r2SCAN+rVV10 gives NiIn2 (Fm-3m) a theoretical density of 8.29 g cm⁻³, an E_compound − E_competing phases of 19 meV atom⁻¹, a cohesive energy of 3.59 eV atom⁻¹ and a density of states at the Fermi energy of 0.42 per eV per atom.
In experiments on Ca2O4Si (P21/c), the volume is 12.32 Å³/atom (diffraction). r2SCAN meta-GGA predicts that orthorhombic Ca₂O₄Si (Pna2₁, no. 33) has a V/N of 12.3 Å3/atom.
r2SCAN meta-GGA gives Tl2SnF6 (P-3m1) a theoretical density of 7.02 g cm⁻³, an E_compound − E_competing phases of -56 meV atom⁻¹ and a cohesive energy of 3.88 eV atom⁻¹.
r2SCAN+rVV10 gives Cd2Ta2O7 (Fd-3m) a magnetization M of 0.00 μ_B/atom.
r2SCAN meta-GGA predicts that the (112) facet of tetragonal Ga₄Sr (I4/mmm, no. 139) has a work function φ of 3.76 eV.
HSE06 hybrid DFT predicts that delafossite CuInO₂ has a computed minimum vertical gap between the valence and conduction bands of 2.64 eV.
r2SCAN meta-GGA predicts that the (010) facet of orthorhombic PbPdSr (Pnma, no. 62) has a work function φ of 3.34 eV.
r2SCAN+rVV10 predicts that rhombohedral C₂MoTa (R3̄m, no. 166) has a magnetization M of 0.00 μ_B/atom.
r2SCAN meta-GGA gives trigonal Cu₃Mg₅Sb₅ (P3m1, no. 156) a theoretical density of 5.32 g cm⁻³, an E_compound − E_competing phases of 68 meV atom⁻¹, a cohesive energy of 2.83 eV atom⁻¹ and a density of states at the Fermi energy of 0.30 per eV per atom.
In experiments on Cd2Cl7Cs3 (Ruddlesden-Popper n=2, I4/mmm), the optical gap is 4.7 eV (nanostructure, diffuse reflectance UV-vis). HSE06+D3 predicts that Ruddlesden–Popper Cd₂Cl₇Cs₃ has a computed band gap of 3.87 eV.
r2SCAN+rVV10 gives monoclinic AlGeN₄Ta (P2₁/m, no. 11) (nonmagnetic calculation) a heat of formation of -0.96 eV atom⁻¹.
r2SCAN meta-GGA gives TaAu2 (P4/nmm) a heat of formation of -0.10 eV atom⁻¹.
HSE (33% exact exchange) defect energies in mass action predicts that GaAs–GaP alloy (40% GaP) doped with Be to 10^19.05 cm⁻³ and grown at 850 °C at anion share 0.7 has a dopant supersaturation of -0.121 eV.
r2SCAN+rVV10, averaged at 300 K predicts that rhombohedral Al₂Be₂O₇Sn (R32, no. 155) has an avg. m_h* of 3.30 m0.
Our DFT code (r2SCAN) predicts that a crystal of WS₂ with tantalum doping of 10^20.4 per cm³, thermally annealed at 425 °C following 600 °C growth at anion share 0.6 under hydrogen at 10^−3.5 bar (remark: hydrogen from H2 or its compound with the anion, whichever gives it the lower chemical potential; in holes, at the solubility limit) has a log10 of the doping limit in cm⁻³ of 20.43.
r2SCAN meta-GGA predicts that monoclinic Be₃HCO₃(OH) (Pm, no. 6) has a high-frequency dielectric constant ε_∞ (r2SCAN) of 2.59.
DFT (PBE) predicts that the (110) facet of cubic Ni₃S₄V (P4̄3m, no. 215) (nonmagnetic calculation) has a surface energy σ of 0.50 J/m2.
VASP (PBEsol with hybrid band edges) predicts that aluminum-doped GeO₂ containing 45 mol% SnO₂, with a dopant concentration of 10^15.6 cm⁻³, after growth in 10^0 bar of hydrogen at 700 °C and anion share 0.9 followed by annealing at 700 °C (remark: hydrogen from H2 or its compound with the anion, whichever gives it the lower chemical potential) has an acceptor ionization energy E_A of 0.632 eV.
r2SCAN+rVV10 gives Cs2AgBr3 (Pnma) a V/N of 38.0 Å3/atom.
DFT (PBE) predicts that L12 Pt3Zn (Pm-3m) has a computed band gap of 0.00 eV.
DFT (PBEsol) gives rhombohedral B₂C₂HfTi₂ (R3m, no. 160) a V/N of 9.9 Å3/atom.
VASP (PBEsol with hybrid band edges) gives a crystal of GaSe grown at anion share 1 and a temperature of 800 °C, with zinc doping of 10^17.55 per cm³ a decimal logarithm of the hole number density per cubic centimetre of 15.59, a common logarithm of the compensating charge per cubic centimetre of 16.86 and a dopant supersaturation of -0.0565 eV.
r2SCAN+rVV10 gives cubic Rh₈Th₃Y₅ (Pm3̄m, no. 221) a V/N of 20.8 Å3/atom.
Measurements on SrTiO3 (cubic, Pm-3m) find a formation enthalpy of -1684 kJ/mol. r2SCAN meta-GGA predicts that SrTiO3 (R3c) has a heat of formation of -3.45 eV atom⁻¹.
r2SCAN meta-GGA predicts that RaRhGe (Pnma) has a computed band gap of 0.00 eV.
When FSY (P63/mmc) is measured, the volume is 19.88 Å³/atom (diffraction). r2SCAN meta-GGA predicts that hexagonal FSY has a V/N of 19.8 Å3/atom.
r2SCAN meta-GGA gives rhombohedral Bi₂KTe₄ (R3̄m, no. 166) a V/N of 36.3 Å3/atom.
r2SCAN+rVV10 gives the (112̄1) facet of hexagonal B₂Ir₃Th (P6/mmm, no. 191) a surface energy σ of 2.28 J/m2.
r2SCAN meta-GGA gives CoRhO3 (Pna21) a bulk modulus of 270 GPa.
r2SCAN meta-GGA gives tetragonal RhSi₃Th (I4mm, no. 107) a theoretical density of 7.92 g cm⁻³, an E_compound − E_competing phases of -11 meV atom⁻¹, a cohesive energy of 5.90 eV atom⁻¹ and a density of states at the Fermi energy of 0.31 per eV per atom.
Our DFT code (PBEsol) gives Si: silicon with 2 C, 1 Ge and 1 H added, and 1 Si removed, in charge state −1, structure 6353e1 an energy relative to the starting structure of 0.44 eV.
r2SCAN meta-GGA predicts that the (10-12) surface of MgF2 (P-31m) has a surface energy σ of 0.81 J/m2.